First-principles data

Ba2MgMoO6 [Fm-3m]
functional: r2SCAN+rVV10
calculated density: 6.21 g/cm3
energy relative to competing phases: -49 meV per atom
cohesive energy per atom: 5.90 eV/atom

NaSnN [P63mc]
functional: vdW-DF-cx
formation energy per atom: -0.16 eV/atom

YMnB4 [Cmmm]
functional: r²SCAN
magnetic moment per atom: 0.00 μB/atom

CoGeS3 [P42/mcm], transition: Néel
functional: r2SCAN fit to orders, Monte Carlo
Néel temperature from energy mapping: 159 K

AlZrO2N [P3m1]
functional: HSE
calculated bandgap: 3.81 eV

Tl3Zn2F7 [R3m]
functional: r²SCAN
calculated density: 6.52 g/cm3
energy relative to competing phases: 95 meV per atom
cohesive energy per atom: 3.44 eV/atom

NbSe2Br2 [P-1]
functional: r2SCAN+D4
calculated density: 5.14 g/cm3
energy relative to competing phases: -15 meV per atom

BaPd2GeAs [I4/mmm]
functional: r²SCAN
calculated density: 7.84 g/cm3
energy relative to competing phases: 53 meV per atom
cohesive energy per atom: 4.18 eV/atom
density of states at the Fermi level: 0.38 per eV per atom

MnPdGa [P63/mmc]
functional: r²SCAN
atomic volume: 14.9 Å³/atom

Sc2FeRu5B2 [P4/mbm]
functional: r²SCAN
maximum local moment m_max: 2.94 Bohr magnetons
volume magnetization μ0M: 0.00 T
abs((N_↑ − N_↓)/(N_↑ + N_↓)) at EF: 0.0 %
magnetic energy difference ΔE = E_other − EFM (lowest-energy other order): -36 meV per magnetic atom

U2FeP2 [P63/mmc]
functional: r²SCAN
calculated bandgap: 0.00 eV

ThCBr [C2/m]
functional: r2SCAN+rVV10
atomic volume: 23.4 Å³/atom

ZnMnF6 [R-3]
functional: GGA-PBE
magnetic moment per atom: 0.38 μB/atom
observed: saturation moment per atom 0.359 μB (LiSbF6 type, 4.2 K, magnetization vs 1/H)

Y3Ni2Ge3Si [I41md]
functional: r²SCAN
formation energy per atom: -0.78 eV/atom

MnCoSi [P-3m1]
functional: r2SCAN+rVV10
atomic volume: 10.8 Å³/atom
observed: MnCoSi (Pnma): volume 12.27 Å³/atom (diffraction)

LiTiVO4 [Imma]
functional: r2SCAN+U
maximum spin polarization of the current over all directions: 0.0 %
maximum altermagnetic splitting ΔE_max: 0.00 eV
mean altermagnetic band splitting: 0.000 eV
E(lowest non-altermagnetic order) − E(lowest altermagnetic order): -16.2 meV per magnetic atom